monoclinic Br₈CeNa₂Pu (#10) by r2SCAN+U shifted to the HSE06 gap -> energy at which direct absorption first reaches 1 per micrometre 4.99 eV, computed E_onset − E_g 1.52 eV, energy at which direct absorption first reaches 10 per micrometre 5.96 eV, α_direct at λ = 589 nm 0.00 per μm, ideal solar cell efficiency η (thickness L = 0.5 μm, direct absorption) 0.0 %
CaNiPd3O8 (R-3m) by r2SCAN+U -> electron band mass 1.80 m_e
monoclinic C₆H₇Br₂NO (#14) by r2SCAN+rVV10 -> hole effective mass along the c axis 3.1 m_e, hole effective mass along the b axis 4.7 m_e
WCoRu2 (P4/mmm), 99Ru Mössbauer spectrum by r2SCAN -> isomer shift at Ru nuclei with respect to a metallic Ru absorber 0.06 mm/s
monoclinic AgSi₂SnTe₆ (#15) by HSE06 -> computed fundamental gap including spin–orbit effects 0.00 eV
epsilon-gallium telluride by r2SCAN+rVV10 -> effective mass of holes in the a–b plane 0.89 m_e, hole effective mass along the c axis 0.12 m_e; vs measured: GaTe (C2/m): hole mass 0.6 m_e (single crystal, density-of-states mass from a fit to Hall data); GaTe (monoclinic, C2/m): hole mass 1.34 m_e
monoclinic HfO₆PuSr₂ (#12) by r2SCAN -> magnitude of the Pu spin magnetic moment with spin-orbit coupling 3.37 μB, net spin moment μ_S from a spin-orbit calculation 3.84 μB per formula unit
cubic As₁₂Os₄Th (#204) by r2SCAN + spin-orbit coupling -> spin-orbit-induced spin splitting in the valence band 0.00 meV, valence-band spin-splitting coefficient α 0.00 eV Å, CB spin splitting 0.00 meV, CB spin-splitting coefficient α 0.00 eV Å
Sr4ScV3O12 (I4/mmm) by r2SCAN+U -> bulk-to-shear modulus ratio 1.62, v_l 7.88 km/s, sound velocity v_T (shear mode) 4.59 km/s, Debye velocity 5.09 km/s, T_Debye 664 K, theoretical minimum κ_L 1.8 W m-1 K-1
cubic AlFeOsTa (#216) by r2SCAN -> E_above_hull 7 meV/atom, cohesive energy E_c 6.55 eV atom⁻¹, ρ 13.58 g/cc, heat of formation with spin-orbit effects included -0.464 eV atom⁻¹
triclinic C₁₆H₂₀FeLiN (#2) by r2SCAN+rVV10 -> E_above_hull 172 meV/atom, cohesive energy E_c 4.69 eV atom⁻¹, ρ 1.51 g/cc
tetragonal CeLaMo₂O₈ (#82) by r2SCAN+U -> La 5d PDOS per atom integrated over occupied states 1.1, centre of gravity of the occupied La 5d states with respect to the top of the valence band -5.47 eV, La 4f PDOS per atom integrated over occupied states 0.2, centre of gravity of the occupied La 4f states with respect to the top of the valence band -4.47 eV, Ce 5d PDOS per atom integrated over occupied states 1.1, centre of gravity of the occupied Ce 5d states with respect to the top of the valence band -5.49 eV